Simulation summary

Tl2SiSe3 (P-1, no. 2), biaxially strained by -1.6% in the (001) plane; DFT (r2SCAN); computed band gap: 1.76 eV; vs observed: unstrained Tl2SiSe3 (phase not stated): band gap = 2.1 eV
Zr3HfSe6Te2 (P3m1, no. 156), biaxially strained by -1.5% in the (0001) plane; rev-vdW-DF2; density of states within about 0.4 eV of the Fermi level: 0.239 states/eV per atom
GaSnCsF6 (P1, no. 1), uniaxial ε_[001] = -3.6%, ε⊥ = 0; SG4; energy relative to the unstrained cell: 2.580 meV/atom; uniaxial stress, positive in tension: -0.687 GPa
IrAsTe (Pmn21); hybrid DFT (HSE06); energy of formation: -0.61 eV/atom
PtIrSi (F-43m, no. 216); DFT-LDA (remark: without LO-TO splitting); top optical phonon: 375 cm-1
GaPt2TiCa (I-4m2, no. 119); HISS; computed band gap: 0.00 eV
CrPbS2 (R-3m); DFT-LDA; net moment: 0.70 μB/atom
ordered Si0.5Ge0.125Sn0.375 (Cm, no. 8), -1% uniaxial strain parallel to [100]; v2-sregTM; density of states within about 0.2 eV of the Fermi level: 0.023 states/eV per atom
3R-niobium disulphide, +0.75% [11-20]/[1-100] shear strain; HSE06+D3(BJ); density of states within about 0.2 eV of the Fermi level: 0.698 states/eV per atom; mean Fermi velocity: 3.002 10⁵ m/s; energy relative to the unstrained cell: 0.214 meV/atom; shear stress: 0.517 GPa
gamma''-NbNi3 (I4/mmm), +0.5% uniaxial strain along [110]; r2SCAN+SOC; volume: 12.1 Å³/atom; vs observed: unstrained NbNi3 (I4/mmm): volume = 12.14 Å³/atom (diffraction)
Bi2CaO4 (C2/m, no. 12); DFT (r2SCAN); volume: 17.3 Å³/atom
CaPb2SnTe4 (P4/mmm), -2.4% biaxial strain in the (001) plane; DFT-LDA; energy relative to the unstrained cell: 17.13 meV/atom; mean in-plane stress, positive in tension: -3.893 GPa